DFT results

Nb₁₀FeRe (I4/mmm) by DFT (PBEsol) → lowest Γ-point phonon frequency excluding acoustic modes (imaginary reported as negative) 72.75 cm^-1
CsI (Fm3̄m) by DFT (r2SCAN) → volume per atom 59.2 Å³ per atom; vs experiment: CsI (Pm-3m): volume 47.62 Å³/atom (diffraction)